With MACE-MPA-0 (machine-learned potential), we obtain for trigonal GaAlNAs (space group P3m1) a formation energy of -0.38 eV/atom.
Calculations on cubic perovskite PbSnO$_3$ with RPBE (remark: doubtful: the gap is so narrow that the bands may be inverted) yield a mean electron effective mass of 0.18 m_e.
With DFT-r2SCAN, we obtain for hexagonal MgZn$_2$O$_3$ (space group P6$_3$mc) a shear modulus (Hill average) of 44.97 GPa, a Young's modulus (Hill average) of 122.0 GPa, an elastic constant C11 of 208.7 GPa, an elastic constant C12 of 120.2 GPa and an elastic constant C13 of 104.8 GPa.
Calculations on Y6AlN7 (space group C2/m) with SevenNet-l3i5 (machine-learned potential) yield a bulk modulus of 156 GPa.
With PBE+D3(BJ), we obtain for InN (space group F-43m) a volume of 16.0 Å³/atom. In experiments on InN (P63mc), the volume is 15.39 Å³/atom (diffraction).
Calculations on trigonal Sn$_3$Ge$_4$Si$_5$ (space group P3m1) (biaxial ε$_∥$ = -0.5%, (0001) plane) with DFT-PBEsol yield a volume of 24.1 Å³/atom.
With DFT-PBEsol, we obtain for tetragonal TaSbO$_5$ (space group I4mm) (at 3 gigapascals) a calculated smallest direct gap of 2.030 eV.
With DFT-r2SCAN, we obtain for 4H-Cu a volume of 11.4 Å³/atom. In experiments on Cu (Fm-3m), the volume is 11.81 Å³/atom (diffraction).
With DFT-PBEsol, we obtain for trigonal MgCd$_2$S$_2$Se (space group P3m1) (biaxial ε$_∥$ = -1.6%, (11-20) plane) a lattice constant a of 4.112 Å, a lattice constant c of 9.969 Å, a density of 4.391 g/cm³, a mean distance to the nearest neighbour of 2.489 Å, a shortest distance from Cd to its first shell of neighbours of 2.509 Å and a longest distance from Cd to its first shell of neighbours of 2.616 Å.
With TPSS, we obtain for In2AlAsSb2 (space group F222) (+3% biaxial strain in the (001) plane) a density of states within about 0.2 eV of the Fermi level of 0.429 states/eV per atom, an energy relative to the unstrained cell of 12.81 meV/atom and a mean in-plane stress, positive in tension of 2.877 GPa.
With MACE-MPA-0 (machine-learned potential), we obtain for orthorhombic FeCoNi$_2$ (space group Pmma) a lowest optical phonon at the zone centre (negative if imaginary) of 129.2 cm⁻¹.
Calculations on orthorhombic ZnCrAlO$_4$ (space group Imma) with PBE+U yield a lattice constant a of 5.840 Å, a lattice constant b of 5.917 Å and a lattice constant c of 8.355 Å.
Calculations on monoclinic SnSi$_{11}$ (space group C2) with PET-OMat-S (machine-learned potential) (remark: without LO-TO splitting) yield a highest zone-center phonon frequency of 496 cm-1.
With PET-MAD-S 1.6 (machine-learned potential), we obtain for tetragonal SnSi$_5$ (space group I-4m2) an elastic constant C44 of 57.07 GPa, a Poisson's ratio (Hill average) of 0.253, a Vickers hardness (empirical estimate) of 6.891 GPa, a longitudinal speed of sound in a polycrystal of 6.554 km/s, a transverse speed of sound in a polycrystal of 3.769 km/s and an elastic Debye temperature of 442.6 K.
Calculations on rhombohedral ordered In$_{0.2}$Ga$_{0.8}$P$_{0.8}$Sb$_{0.2}$ (space group R3m) (+1% axial strain along [0001] at fixed cross-section) with DFT-PBEsol yield a mean distance to the nearest neighbour of 2.409 Å, a shortest distance from In to its first shell of neighbours of 2.503 Å and a longest distance from In to its first shell of neighbours of 2.557 Å.
Calculations on trigonal HfMo$_3$N$_4$ (space group P-3m1) (strained +4.5% in shear between [1-100] and [0001]) with DFT-PBEsol yield a density of states within about 0.2 eV of the Fermi level of 0.366 states/eV per atom, an energy relative to the unstrained cell of 17.48 meV/atom and a shear stress of 12.19 GPa.
With DFT-PBEsol, we obtain for a sheet of In$_3$Al$_2$GaSe$_4$Te$_2$ (uniaxial ε = +3% along the shortest lattice translation) an ionization energy of 5.68 eV.
Calculations on a sheet of ordered W$_{0.5}$Mo$_{0.5}$Se$_2$ (uniaxial ε = +1.5% along the shortest lattice translation) with DFT-PBEsol yield an ionization energy of 5.28 eV.
Calculations on PtPb2 (space group P-3m1) with DFT (LDA) yield a lowest optical phonon at the zone centre (negative if imaginary) of 74.01 cm⁻¹.
Calculations on hexagonal VNbC$_2$ (space group P-6m2) with MACE-MPA-0 (machine-learned potential) yield a volume of 12.2 Å³/atom.
Calculations on monoclinic FeCo$_2$NiB$_4$ (space group Pm) with DFT-PBEsol (remark: doubtful) yield a density of states within about 0.2 eV of the Fermi level of 0.233 states/eV per atom.
Calculations on β-quartz SiO$_2$ with non-SCC DFTB (tight binding) yield a volume of 13.0 Å³/atom. Experimentally, it has a volume of 13.23 Å³/atom (diffraction).
With PBE+D3(BJ), we obtain for trigonal ordered WS$_{0.25}$Se$_{1.75}$ (space group P3m1) a density of 9.348 g/cm³, a mean distance to the nearest neighbour of 2.515 Å, a lattice constant a of 3.264 Å, a lattice constant c of 25.42 Å and a mean distance from the W site to its 6 nearest neighbours of 2.520 Å.
With DFT-PBE, we obtain for tetragonal P$_4$As (space group I4/mmm) a density of states within about 0.2 eV of the Fermi level of 0.371 states/eV per atom.